1. Cu2 In1 Se4 Tl1 (space group I-4, No. 82), -2.4% [001] uniaxial strain: DFT (PBE) mean atomic volume 26 Å^3/atom
2. L11 CoPt, -1.5% [0001] uniaxial strain: MEAM (force field) mean atomic volume 14 Å^3/atom [experiment: unstrained CoPt (P4/mmm): volume 13.34 Å³/atom (diffraction)]
3. γ-CuBr, under biaxial strain of +1% in the (111) plane: PET-MAD-S 1.6 (machine-learned potential) mean atomic volume 23 Å^3/atom [experiment: unstrained CuBr (F-43m): volume 23.03 Å³/atom (diffraction)]
4. C2 Ge2 Si3 Sn1 (space group Cm, No. 8), under biaxial strain of -0.5% in the (010) plane: GFN1-xTB (tight binding) mean atomic volume 16 Å^3/atom
5. Ge2 Sc2 Se1 Te4 (space group Cm, No. 8): r2SCAN meta-GGA mean atomic volume 28 Å^3/atom
6. Pb2 Th1 (space group P4/nmm, No. 129): PET-OMat-S (machine-learned potential) mean atomic volume 31 Å^3/atom
7. Al1 N3 Y2 (space group P-3m1, No. 164), under 8 GPa: MACE-MPA-0 (machine-learned potential) mean atomic volume 12 Å^3/atom
8. Cu1 Mg1 O2 (space group P-6m2, No. 187), under biaxial strain of +2% in the (0001) plane: r2SCAN meta-GGA mean atomic volume 11 Å^3/atom